{"formula": "orthorhombic AlBN2", "sg": "Amm2", "xc": "PBE+D3(BJ)", "a [Å]": 5.995, "cell length b [Å]": 2.782, "unit-cell edge length c [Å]": 14.98, "density [g/cc]": 2.625, "average nearest-neighbor distance [Å]": 1.557}
{"formula": "orthorhombic Ge5Si", "sg": "Imm2", "case": "[100] axis strained uniaxially by -1%", "xc": "Tersoff (force field)", "average volume per atom [Å³/atom]": 22.0}
{"formula": "monoclinic Mn2FeNi", "sg": "P2/m", "case": "(001) in-plane biaxial strain of +0.8%", "xc": "r²SCAN", "magnetic moment [μB per atom]": 2.78}
{"formula": "cubic NiPt", "sg": "Pm-3m", "xc": "LAK", "mean density of states in a window of roughly ±0.2 eV centred on EF [states/eV per atom]": 1.415, "average vF [10⁵ m/s]": 3.704}
{"formula": "cubic AgSn2", "sg": "Fm-3m", "xc": "PBE", "density [g/cc]": 7.274, "average nearest-neighbor distance [Å]": 2.947, "a [Å]": 6.806, "average distance from the Ag site to its 8 nearest neighbors [Å]": 2.947}
{"formula": "CdZnTe2", "sg": "Cm", "xc": "PBEsol", "CBM effective mass [m₀]": 0.07}
{"formula": "Ge2SSe", "sg": "R-3m", "xc": "LDA", "min. optical phonon freq. at Γ (imag. as negative) [cm-1]": -68.85}
{"formula": "cubic GaP", "observed": "bulk modulus 87.5 GPa (zinc blende, single crystal, single-crystal XRD in diamond anvil cell)", "xc": "PBE", "bulk modulus K [GPa]": 77}
{"formula": "orthorhombic SnC2O6", "sg": "C222", "case": "at 2.5 GPa", "xc": "LDA", "average volume per atom [Å³/atom]": 9.7}
{"formula": "β-Si3N4", "case": "at 5 GPa", "xc": "PBEsol", "reciprocal of the direction-averaged inverse hole effective mass [m₀]": 0.992}
{"formula": "monoclinic NbWSi4", "sg": "P21/m", "xc": "PBEsol", "mean density of states in a window of roughly ±0.4 eV centred on EF [states/eV per atom]": 0.257}
{"formula": "tetragonal Ba2CeTiO6", "sg": "P4/mmm", "xc": "PBEsol", "average volume per atom [Å³/atom]": 14.8}